{"formula": "GaAlSb2", "sg": "Cm", "case": "+1.5% uniaxial strain along [010]", "xc": "DFT-r2SCAN", "unit cell dimension a [angstrom]": 14.42, "b-axis length [angstrom]": 4.426, "lattice parameter c [angstrom]": 12.22, "mass density [g/cc]": 4.797, "mean nearest-neighbour (NN) spacing [angstrom]": 2.665, "smallest first-neighbour distance of gallium [angstrom]": 2.658}
{"formula": "HfO2", "sg": "P42/nmc", "case": "+2% biaxial strain in the (001) plane", "xc": "DFT-PBEsol", "unit cell dimension a [angstrom]": 3.623, "lattice parameter c [angstrom]": 5.093, "mass density [g/cc]": 10.46, "mean nearest-neighbour (NN) spacing [angstrom]": 2.077, "smallest first-neighbour distance of oxygen [angstrom]": 2.077, "maximum first-shell O–neighbour separation r_max [angstrom]": 2.077, "experimental value": "unstrained HfO2 (tetragonal, P42/nmc): density = 10 g/cm³"}
{"formula": "ordered PbSe0.6Te0.4", "sg": "C2/m", "case": "(001) in-plane biaxial strain of +0.5%", "xc": "DFT-PBEsol", "unit cell dimension a [angstrom]": 14.71, "b-axis length [angstrom]": 4.435, "lattice parameter c [angstrom]": 10.74, "mass density [g/cc]": 8.318, "mean nearest-neighbour (NN) spacing [angstrom]": 3.086, "smallest first-neighbour distance of selenium [angstrom]": 3.040}
{"formula": "Tb2CrMnO6", "sg": "P21/c", "xc": "PBE+U", "unit cell dimension a [angstrom]": 5.370, "b-axis length [angstrom]": 5.750, "lattice parameter c [angstrom]": 9.175, "cell angle beta (conventional cell) [degrees]": 125.2}
{"formula": "half-Heusler BiMgLi", "sg": "F-43m", "xc": "DFT-PBEsol", "unit cell dimension a [angstrom]": 6.756, "mass density [g/cc]": 5.175, "mean nearest-neighbour (NN) spacing [angstrom]": 2.925, "experimental value": "a = 6.76 Å (antifluorite type)"}
{"formula": "GeSiN2O", "sg": "Cm", "case": "ε_[010] = +3%, uniaxial", "xc": "DFT-PBE", "unit cell dimension a [angstrom]": 5.630, "b-axis length [angstrom]": 9.476, "lattice parameter c [angstrom]": 5.027, "mass density [g/cc]": 3.585, "mean nearest-neighbour (NN) spacing [angstrom]": 1.739, "smallest first-neighbour distance of germanium [angstrom]": 1.798}
{"formula": "ZnPbNCl", "sg": "P3m1", "xc": "rev-vdW-DF2", "unit cell dimension a [angstrom]": 3.587, "lattice parameter c [angstrom]": 8.165, "mass density [g/cc]": 5.879, "mean nearest-neighbour (NN) spacing [angstrom]": 2.126, "smallest first-neighbour distance of chlorine [angstrom]": 2.448, "maximum first-shell Cl–neighbour separation r_max [angstrom]": 2.448}
{"formula": "Al5AuW2", "sg": "P4/mmm", "case": "(001) in-plane biaxial strain of +1.5%", "xc": "DFT-PBE", "unit cell dimension a [angstrom]": 3.953, "lattice parameter c [angstrom]": 8.219, "mass density [g/cc]": 9.044, "mean nearest-neighbour (NN) spacing [angstrom]": 2.795, "smallest first-neighbour distance of gold [angstrom]": 2.795, "maximum first-shell Au–neighbour separation r_max [angstrom]": 2.822}
{"formula": "TaS2", "case": "ultrathin sheet", "xc": "DFT-PBE", "unit cell dimension a [angstrom]": 3.380, "mean nearest-neighbour (NN) spacing [angstrom]": 2.480, "thickness t measured between outermost atomic centres [angstrom]": 3.061}
{"formula": "LiSbZr2Se6", "sg": "Pmm2", "case": "at p = 2 GPa", "xc": "DFT-PBEsol", "unit cell dimension a [angstrom]": 5.063, "b-axis length [angstrom]": 10.24, "lattice parameter c [angstrom]": 5.227, "mass density [g/cc]": 4.809, "mean nearest-neighbour (NN) spacing [angstrom]": 2.564, "avg. NN distance at the Sb site (4 neighbors) [angstrom]": 2.733}
{"formula": "SnGe2Si3N8", "sg": "Pm", "xc": "DFT-PBE", "unit cell dimension a [angstrom]": 7.858, "b-axis length [angstrom]": 3.068, "lattice parameter c [angstrom]": 7.995, "mass density [g/cc]": 4.490, "mean nearest-neighbour (NN) spacing [angstrom]": 1.792, "cell angle beta (conventional cell) [degrees]": 118.0}
{"formula": "Si2N2O", "sg": "Cmc21", "case": "at p = 16 GPa", "xc": "DFT-PBEsol", "unit cell dimension a [angstrom]": 8.548, "b-axis length [angstrom]": 5.139, "lattice parameter c [angstrom]": 4.673, "mass density [g/cc]": 3.242, "mean nearest-neighbour (NN) spacing [angstrom]": 1.652, "smallest first-neighbour distance of oxygen [angstrom]": 1.620, "experimental value": "Si2N2O (Cmc21): a = 8.843, b = 5.473, c = 4.835 Å (on the paper's own axes); Si2N2O (orthorhombic, Cmc21) at ambient pressure: density = 2.81 g/cm³ (theoretical density)"}